DFT results

[LDA] Ba2GaTe5Y (Cmc21), -1.2% axial strain in the [001] direction: unit-cell parameter a = 4.431 Å, b lattice parameter = 19.93 Å, cell parameter along the c axis = 13.57 Å, density ρ = 5.934 g/cm^3, average nearest-neighbor distance = 2.907 Å, shortest Ga–neighbor distance in the first coordination shell = 2.575 Å [expt.: Ba2GaTe5Y (Cmc21): a = 4.441, b = 20.035, c = 14.053 Å (153 K, diffraction, on the paper's own axes)]
[SevenNet-l3i5 (machine-learned potential)] GeZr2O6 (C222): formation energy = -2.61 eV atom⁻¹
[HSE03] ordered MnS0.5Se0.5 (P-6m2), +2% axial strain in the [1-100] direction: largest atomic spin magnetic moment = 4.286 Bohr magnetons
[PBE] Cu2FeGeS4 (I-42m), +1.6% strain along the [001] axis, no transverse cell relaxation (remark: not the ground state): computed bandgap energy = 0.00 eV